Simulation summary

| crystal | symmetry | system | functional | volume [Å³/atom] | observed |
|---|---|---|---|---|---|
| orthorhombic tridymite (SiO$_2$) | C222$_1$ | +0.75% axial strain in the [100] direction | DFT-PBEsol | 15.6 | unstrained SiO2 (C2221): volume = 15.08 Å³/atom (diffraction) |
| ordered Sn$_{0.75}$Si$_{0.25}$O$_2$ | Cmmm | under biaxial strain of +3% in the (100) plane | DFT-PBE | 11.8 | - |